Calculated properties

At the HSE06 level, Cu16Fe6O17 [C2] shows a theoretical min. direct gap of 2.09 eV, a ρ_calc of 4.73 g cm⁻³ and an energy relative to competing phases of 54 meV/atom. At the r2SCAN+rVV10 level, Hg2OS [P3] shows a theoretical min. direct gap of 0.92 eV. At the HSE06 level, FeSc2AlO6 [P-6m2] shows a theoretical min. direct gap of 3.21 eV, a ρ_calc of 4.14 g cm⁻³ and an energy relative to competing phases of 28 meV/atom. At the HSEsol level, orthorhombic KTlBiF6 [Pmmm] shows a theoretical min. direct gap of 3.45 eV, a theoretical energy gap including spin-orbit interaction of 2.93 eV, a ρ_calc of 6.54 g cm⁻³ and an energy relative to competing phases of 38 meV/atom. According to r2SCAN+U, Mg2GeO4 [Cmmm] (no spin) has a theoretical min. direct gap of 4.75 eV. When Mg2GeO4 (spinel, Fd-3m) is measured, the optical gap is 5.1 eV (film, spectroscopic ellipsometry). According to r2SCAN, triclinic AgNbO4 [P-1] has a theoretical min. direct gap of 0.91 eV. According to HSE06, LiAgFe2S4 [Pc] has a theoretical min. direct gap of 2.17 eV. At the HSE06 level, monoclinic magnesium metaborate [C2/c] shows a theoretical min. direct gap of 8.99 eV. At the HSE06+D3 level, triclinic C24H20O2N8S16 [P-1] shows a theoretical min. direct gap of 1.09 eV, a ρ_calc of 1.71 g cm⁻³ and an energy relative to competing phases of 317 meV/atom. At the HSE06 level, rhombohedral KScTe2 [R-3m] shows a theoretical min. direct gap of 2.24 eV. At the HSE06 level, triclinic La3Mg6Sb7O28 [P-1] shows a theoretical min. direct gap of 3.12 eV. According to HSE06, monoclinic Ru2OBr2Cl4 [Cm] has a theoretical min. direct gap of 1.26 eV. At the r2SCAN level, rhombohedral YCu3O3 [R-3c] shows a theoretical min. direct gap of 2.13 eV. At the r2SCAN+rVV10 level, triclinic AlSbO3S [P-1] shows a theoretical min. direct gap of 2.04 eV. According to HSE06, Ag6Au2Te3S [C2] has a theoretical min. direct gap of 0.64 eV. At the HSE06 level, SiAs [Fd-3m] shows a theoretical min. direct gap of 2.21 eV and a theoretical energy gap including spin-orbit interaction of 2.10 eV. Experimentally, SiAs (C2/m) has a band gap of 1.45 eV (powder, diffuse reflectance). At the HSE06 level, triclinic MgCO3·5H2O [P-1] shows a theoretical min. direct gap of 6.67 eV. According to r2SCAN+U, rhombohedral Cu2FeAlO4 [R-3m] has a theoretical min. direct gap of 1.46 eV. At the r2SCAN level, monoclinic Sr3BiO5 [P21/c] shows a theoretical min. direct gap of 2.33 eV. At the HSE06 level, tetragonal SrY2S2F4 [I4/mmm] shows a theoretical min. direct gap of 2.74 eV and a theoretical energy gap including spin-orbit interaction of 2.70 eV. According to HSE06, monoclinic ZrSi2O6 [C2/c] has a theoretical min. direct gap of 6.88 eV and a theoretical energy gap including spin-orbit interaction of 6.79 eV. According to r2SCAN+rVV10, Sr3PbPo3Te [Pm-3m] has a theoretical min. direct gap of 1.43 eV. At the r2SCAN level, orthorhombic Na2CaMoO4 [Pmn21] shows a theoretical min. direct gap of 1.29 eV. At the HSE06 level, orthorhombic CsCeCdSe3 [Cmcm] shows a theoretical min. direct gap of 3.11 eV. In experiments on CsCeCdSe3 (Cmcm), the band gap is 2.4 eV (orthorhombic).